* HfTiV2O8, sheet: RPBE (remark: doubtful: the cell and its end members may not have kept one structure) enthalpy of mixing from the two-dimensional end members TiVO4 and HfVO4 of the same structure type 10.81 meV atom⁻¹
* MgTe5Zn4 (R3m), (11-20)-oriented surface, 8.7 Å film: r2SCAN meta-GGA mean nearest-neighbour (NN) spacing 2.616 Å, film thickness t from the outermost nuclear positions 7.364 Å, shortest interatomic distance d_min 2.583 Å
* NbSSe (Pm), neutral Nb vacancy defect (VNb) (next to 4 S and 2 Se), 36-atom cell: r²SCAN+D3(BJ) (remark: doubtful) electronic density of states near the Fermi level (within about 0.4 eV) 0.479 states/eV per atom
* MnNi4Pd2Pt (P4mm), Ir atom occupying a Pt lattice site (IrPt), 1 in 4: r²SCAN+rVV10 electronic density of states near the Fermi level (within about 0.4 eV) 0.907 states/eV per atom, spin polarisation of the electronic states near the Fermi level -55.37 %, M_tot per cell 33.32 μ_B, highest spin moment of any atom 3.830 μ_B
* α-PtO2 (P-3m1), sheet, 1 layer: GLLB-SC (remark: doubtful) hole conductivity effective mass (directional harmonic mean) 2.353 m₀
* Al2InO6Sc (R3): HSE06 hybrid DFT (remark: doubtful: it includes the strain energy of another functional's geometry) energy of mixing ΔE_mix (reference states: ScIn3O6 and ScAl3O6, both in space group R3) 14.96 meV atom⁻¹
* α-ThSi2-type LaSi2, (100)-oriented surface, 4.3 Å film: DFT-LDA work function 3.21 eV
* AlO3Sc (R3c): MACE-MPA-0 (machine-learned potential) cell volume per atom 10.0 Å^3/atom; vs expt.: AlO3Sc (Pnma): volume 9.30 Å³/atom (293 K, diffraction)
* CSSiZn (R3m): PBE+D4 electronic density of states near the Fermi level (within about 0.2 eV) 0.223 states/eV per atom, ⟨v_F⟩ 3.378 10⁵ m/s
* CdMnO7V2 (C2): PET-OMat-S (machine-learned potential) (remark: not the ground state) VRH shear modulus G 25.50 GPa, Young's modulus (Voigt–Reuss–Hill average) 69.39 GPa, highest phonon frequency at q = 0 for the cell used in the calculation 875.8 cm^-1, energy of mixing ΔE_mix (reference states: Mn2V2O7 and Cd2V2O7, both in space group C2/m) -0.358 meV atom⁻¹, ν_H 0.361, v_L (polycrystal) 5.366 km s⁻¹
* GaInSe2 (P63mc), two-dimensional (2D) nanosheet, 3 layers: r²SCAN+rVV10 calculated lowest direct bandgap 1.151 eV
* MnFe2Ni9 (P4/mmm), Li substituting for Ni (site 4 of 4), 5.56% Li: vdW-DF-C09 electronic density of states near the Fermi level (within about 0.4 eV) 0.834 states/eV per atom, spin polarisation of the electronic states near the Fermi level -28.17 %, M_tot per cell 27.59 μ_B, highest spin moment of any atom 3.189 μ_B
* alpha-GeSe (Pnma), two-dimensional (2D) nanosheet, 2 layers: DFT-LDA electron affinity 3.85 eV; vs expt.: GeSe (Pnma): electron affinity 4.27 eV (ionisation energy less the band gap)
* AlN2Sc (P3m1), (11-20)-oriented surface, 10.0 Å film: GGA-PBE electron affinity 1.67 eV
* Si5Sn (I-4m2): GGA-PBE (remark: doubtful: it includes the strain energy of another functional's geometry) E_f 0.11 eV per atom
* CN2Nb3 (I4/mmm), Ta atom occupying a Nb lattice site (TaNb) (next to 1 C and 5 N), 16.7% Ta: GGA-PBE (remark: doubtful) electronic density of states near the Fermi level (within about 0.4 eV) 0.459 states/eV per atom